Calculated properties

(100) Ru2Ni3Al5 surface (Cmmm), 8.1 Å thick film; HSE06; work function: 4.79 eV
(110) Ti2Pd3 surface (Cmcm), 4.4 Å thick film; PBEsol; work function: 4.01 eV
FeSi2 (P4/mmm), (001) surface, 20.4 Å film; HSE06; work function: 5.73 eV; vs measured: FeSi2 (Cmce): work function = 4.7 eV (film, ultraviolet photoelectron spectroscopy)
TiCoAl (Cmcm), (010) surface, 10.4 Å film; PBEsol; work function: 4.35 eV
(0001) Rh3In4 surface (R-3m), 7.2 Å thick film; PBEsol; work function: 4.22 eV
SnTe5, film with its surfaces parallel to the (100) planes, approximately 11 Å thick, with S on the outermost Te sites; PBEsol; work function: 5.73 eV
(311) L12 VIr3 surface, 4.6 Å thick film; HSE06; work function: 5.04 eV
(001) HfZr4C4N surface (I4/mmm), 11.6 Å thick film; PBEsol; work function: 3.71 eV
(100) YCoGe2 surface (Cmcm), 4.1 Å thick film; HSE06; work function: 3.56 eV
HfTa5W6 (Immm), (001) surface, 20.5 Å film; PBEsol; work function: 4.89 eV
(100) ZrPt7Si2 surface (I4/mmm), 4.0 Å thick film; optB88-vdW; work function: 5.22 eV
(010) Ca2PtAu surface (Amm2), 5.8 Å thick film; r²SCAN+D3(BJ)-ATM; work function: 3.05 eV
(101) VWSn surface (I4/mmm), 12.5 Å thick film; HISS; work function: 3.87 eV
Au4Ag (C2/m), (110) surface, 6.9 Å film; HSE06; work function: 4.96 eV
LaYAgAl (F-43m), (110) surface, 10.4 Å film; r²SCAN; work function: 3.19 eV
CoPd, (0001) film, about 8 Å thick ({111} on the underlying cubic axes), with Ru for the outermost Pd; HSE06 (remark: doubtful); work function: 5.05 eV
SrGaP (Pnma), (110) surface, 7.7 Å film; rMS-RPBEl; work function: 2.84 eV
(101) ScTi2Fe3 surface (P4/mmm), 11.2 Å thick film; r²SCAN (remark: doubtful); work function: 3.73 eV
HfAu2Zn, film with its surfaces parallel to the (110) planes, approximately 9 Å thick, with Sc on the outermost Hf sites; r²SCAN; work function: 4.14 eV
(001) HfZr2 surface (Cmcm), 10.1 Å thick film; r²SCAN; work function: 4.28 eV
(11-20) BaAgZn2 surface (R-3m), 6.7 Å thick film; r²SCAN; work function: 2.98 eV
Li2CdGe (Fm-3m), (110) surface, 4.5 Å film; r²SCAN+rVV10 (remark: doubtful); work function: 3.58 eV
(100) LaZnSi surface (I-4m2), 6.3 Å thick film; HISS+SOC; work function: 3.36 eV
TaSnPtS6 (Cm), sheet, 1 layer; HSE06 (remark: doubtful); work function: 5.28 eV